Calculations on CaAuLi (Imm2) (same cell size and shape as CaAuAg) with HSE yield a density of states within about 0.2 eV of the Fermi level of 0.371 states/eV per atom.

Calculations on AlZr3 (P-6m2) with r²SCAN yield a volume of 22.0 Å³ per atom. As measured, AlZr3 (Pm-3m) has a volume of 21.18 Å³/atom (diffraction).

With rVV10, we obtain for MoSeTe (P-3m1) (same cell size and shape as ZrSeTe) a lowest optical phonon at the zone centre (negative if imaginary) of 14.98 cm⁻¹.

Calculations on AlBN2 (Pc) (+1.5% [001] uniaxial strain) with GW (G0W0 from HSE06) yield a theoretical band gap of 4.44 eV.

Calculations on Pt3Zn (Cmmm) with r²SCAN yield an energy of formation of -0.37 eV per atom.

With HSE, we obtain for Y2Ga2AlBAs6 (C2) a density of 4.550 g/cm³, a mean distance to the nearest neighbour of 2.397 Å, a lattice constant a of 5.826 Å, a lattice constant b of 17.90 Å, a lattice constant c of 5.631 Å and a β of the conventional cell of 90.66 °.

With r²SCAN, we obtain for Cd2TiSe2S2 (Fmm2) (remark: without LO-TO splitting) a top optical phonon of 418 cm⁻¹.

Calculations on AuPbBi (F-43m) with DFT-LDA yield a density of states within about 0.2 eV of the Fermi level of 0.408 states/eV per atom and a mean Fermi velocity of 8.079 10⁵ m/s.

With mTASK, we obtain for MgTe (F-43m) (shear strain of +4.5% between the [001] and [110] directions) a theoretical smallest direct gap of 5.120 eV. When unstrained MgTe (F-43m) is measured, the band gap is 3.5 eV (quoted in the Experimental column of Table 1).

With GGA-PBEsol, we obtain for L12-ordered CoPd3 (remark: without LO-TO splitting) a top optical phonon of 235 cm⁻¹.

With DFT-LDA, we obtain for YAgSe2 (P2_12_12_1) a theoretical smallest direct gap of 1.121 eV.

Calculations on RbBe2F5 (C2) (shear strain of +4.5% between the [010] and [100] directions) with r2SCAN+D4 yield a static permittivity of 4.5.